Computed values

Formula; Symmetry; System; Theory; Remark; Total magnetic moment per atom [μB/atom]; measured
TlCoTiO4; Pnma; -; DFT (r2SCAN); -; 0.00; -
Y₃NiAlS₇; P6₃; alternating spin-up and spin-down (0001) planes; DFT-PBEsol; -; 0.00; -
VBi₂FeO₆; C2/c; -; DFT (r2SCAN); -; 0.51; -
V₄S₃Se₃Te₂; Pm; -; PBE+D3(BJ); -; 0.26; -
CoNi₂; P-3m1; -; DFT (LDA); -; 1.02; -
TaRuO₄; P2₁/c; -; DFT (LDA); -; 0.00; -
YPb₂Mn₃O₈; P4/mmm; -; DFT (r2SCAN); -; 0.86; -
RhCo₂Ni; Pmm2; +2.4% strain along the [010] axis, no transverse cell relaxation; DFT-PBE; -; 1.22; -
TiPtAl₂; Fm-3m; +1% strain along the [110] axis, no transverse cell relaxation; DFT-PBE; -; 0.53; -
MnFePdPt; Pmm2; -; DFT (LDA); not the ground state; 1.69; -
W3VS8; P-6m2; -2.25% biaxial strain in the (0001) plane; DFT (LDA); -; 0.00; -
GdRu₂Ge₂; I4/mmm; (001) biaxial strain, ε = +0.5%; r²SCAN+rVV10; -; 1.44; unstrained GdRu2Ge2 (I4/mmm): saturation moment per atom 1.4 μB (in a saturating field, 2 K, vibrating-sample magnetometry)
Ni₃Pd; Pmm2; -; DFT-PBE; -; 0.57; Ni0.75Pd0.25 (alloy, Fm-3m): saturation moment per atom 0.59 μB
Cu2CoSnSe4; C2; +2% biaxial strain in the (001) plane; DFT-PBEsol; -; 0.00; -
NbMo2ReS8; P-6m2; +1.6% biaxial strain in the (0001) plane; PBE+D3(BJ); -; 0.04; -
Na₂Cu₂TeO₆; C2/m; [001] axis strained uniaxially by +0.5%; DFT-PBEsol; -; 0.00; -